Computed values

| crystal | space group | system | theory | remark | result | experimental value |
|---|---|---|---|---|---|---|
| InVNAs | P3m1 | - | PBE | doubtful | ⟨vF⟩ 4.779 10⁵ m/s; maximum local spin moment 0.869 μ_B | - |
| LiAsF6 | R-3 | ε_biax = +3% in the (10-10) plane, all other strains zero | HSE06@PBE | - | theoretical electronic band gap 7.30 eV | - |
| W2Mo2SSe7 | P3m1 | -1.5% biaxial strain parallel to (0001) | PBE+D3(BJ) | - | average electron effective mass 0.50 m₀ | - |
| rock-salt KF | - | +2.4% biaxial strain parallel to (111) | PBEsol+D3(BJ) | - | energy difference ΔE with respect to the unstrained lattice 3.537 meV atom⁻¹; average in-plane stress (tensile positive) 1.274 GPa | - |
| BN | P63/mmc | -1% biaxial strain parallel to (0001) | non-SCC DFTB+LJ (tight binding) | doubtful | harmonic mean of the directional hole effective masses 0.928 m₀ | - |
| Ba2ZrPbO6 | P4/mmm | - | vdW-DF-cx | - | volume 15.4 Å^3/atom | - |
| cubic KTaO3 | - | - | PBE | - | theoretical electronic band gap 2.19 eV | band gap = 3.5 eV (powder, diffuse reflectance) |
| antifluorite Rb2Se | Fm-3m | at 1 GPa | PET-OMAD-S (machine-learned potential) | - | volume 39.6 Å^3/atom | Rb2Se (Fm-3m) at ambient pressure: volume = 42.97 Å³/atom (diffraction) |
| CaAl2ZrO6 | P4/mmm | - | PBEsol | - | density ρ 4.797 g cm⁻³; mean distance to the closest neighbouring atom 1.968 angstrom; lattice parameter a 3.641 angstrom; unit-cell parameter c 7.343 angstrom; mean Ca-site bond distance (CN = 12) 2.685 angstrom | - |
| LaAg2 | P6/mmm | using the LaZn2 cell parameters | PBEsol | - | frequency of the lowest Γ-point optical mode (negative values denote imaginary frequencies) 74.78 cm-1 | - |
| Sr2Sc2CoO6 | Cmce | - | r2SCAN | - | net magnetic moment μ 0.24 μB per atom | - |
| PbSiSb2 | R3m | - | LDA | - | formation energy per atom 0.26 eV/atom | - |
| PbGe3O8 | Cmmm | - | revPBE | - | volume 11.5 Å^3/atom | - |
| Sr2NbSnO6 | P4/mmm | - | PBE | - | D(E) averaged from about 0.2 eV below to about 0.2 eV above EF 0.206 states/eV per atom | - |
| half-Heusler NiMnSb | - | - | LDA | - | volume 15.8 Å^3/atom | volume = 17.29 Å³/atom (diffraction) |
| GeTiO4 | P63mc | - | PBEsol | - | volume 22.6 Å^3/atom | - |